Computed values

formula, symmetry, theory, result, experiment
Pt3Cu, I4/mmm, PBEsol, ΔH_f -0.07 eV/atom, -
21R-SiC, No. 160, PBEsol, frequency of the lowest Γ-point optical mode (negative values denote imaginary frequencies) 122.8 cm⁻¹; one-third of the trace of the high-frequency dielectric tensor 7.170; directionally averaged long-wavelength refractive index 2.678; optical anisotropy Δn (n_e − n_o) 0.043, "SiC (21-layer polytype, R3m): size of the birefringence = 0.0382 (doped, at 584 nm, interference fringes in a prism); SiC (phase not stated): electronic permittivity = 6.52 (300 K); SiC (trigonal): refractive index = 2.654 (293 K)"